First-principles data

compound, symmetry, case, theory, remark, result, observed
GaAlNP, P3m1, "+1.6% biaxial strain in the (0001) plane, other dimensions held", r²SCAN, without LO-TO splitting, top zone-centre optical mode 706 cm-1, -
BiSr2ScO6, #44, -, optB86b-vdW, -, computed minimum direct energy gap 1.987 eV, -
SnTiBa2O6, #225, -, LDA, -, computed band gap Eg 2.86 eV, -
Ta2SrCaO6, #123, -, r²SCAN, -, formation enthalpy -3.06 eV per atom, -
beta-AlGaO3, -, "+1.5% biaxial strain in the (001) plane, other dimensions held", SevenNet-l3i5 (machine-learned potential), -, strain energy per atom 5.724 meV atom⁻¹; mean biaxial stress (tension positive) 5.708 GPa, -
MnTiSr2O6, #123, at 8 GPa, HSE06, not the ground state, net spin moment 0.30 μB/atom, -
SrTiO3 (STO), #38, "+2% biaxial strain in the (010) plane, other dimensions held", PBE, -, computed band gap Eg 2.13 eV, "unstrained SrTiO3 (Pm-3m): band gap = 3.2 eV (powder, photoelectrochemical photocurrent spectrum)"
ZrHf3O8, C222, -, PBE, -, computed band gap Eg 4.29 eV, -
Ti2SeTe3, -, "sheet, on the lattice of Mo2SeTe3", PBE, -, computed band gap Eg 0.00 eV, -
hexagonal lanthanum bromide, -, -, vdW-DF2, -, average volume per atom 34.0 Å3/atom, volume = 30.98 Å³/atom (diffraction)
NbTa3C4, #221, +0.8% biaxial strain in the (001) plane, r²SCAN, doubtful: it includes the strain energy of another functional's geometry, strain energy per atom 3.713 meV atom⁻¹, -
ZrHfSr2O6, #25, at 9 GPa, PBEsol, doubtful, hole effective mass (harmonic mean over directions) 1.257 m₀, -
MoSSe, -, "sheet, -3% biaxial strain in its plane", HSE06@PBE, -, IP 5.58 eV, -
V2NbHfO8, #12, spins ferromagnetic, MS2, doubtful, density of electronic states g(E) within roughly 0.4 eV on either side of the Fermi level 0.227 states/eV per atom; spin polarization P close to the Fermi level 99.94 %, -
rock-salt InAs, Fm-3m, -, LDA, -, elastic stiffness c44 19.30 GPa, -
Sn2ZrPb3O9, #164, -, PBE, -, computed band gap Eg 2.56 eV, -
Cd7S5Se2, I-4m2, +1.12% shear strain between [001] and [110], LDA, -, CBM effective mass 0.07 m₀, -
PtTiSi, #216, -1% uniaxial strain along [001], r²SCAN, -, computed band gap Eg 1.06 eV, -
ZnNaBO3, #15, -, HSE06@PBE, -, computed minimum direct energy gap 4.928 eV, -
WMoS4, -, "sheet, +1.5% biaxial strain in its plane", PBE, -, strain energy per atom 6.328 meV atom⁻¹; avg. in-plane σ2D (tension > 0) 2.397 N/m, -
W4S3Se4Te, #8, -, r2SCAN+rVV10, doubtful: it includes the strain energy of another functional's geometry, formation enthalpy -0.65 eV per atom, -
wurtzite beryllium oxide, #186, +3.6% biaxial strain in the (0001) plane, PBE, -, average volume per atom 7.4 Å3/atom, unstrained BeO (P63mc): volume = 6.90 Å³/atom (diffraction)
HgBr2 (mercuric bromide), -, freestanding sheet, LDA, -, CBM effective mass 0.52 m₀, -
LiCuH2, P63/mmc, -, LDA, doubtful: it includes the strain energy of another functional's geometry, energy relative to the P4/mmm phase 76.56 meV atom⁻¹, -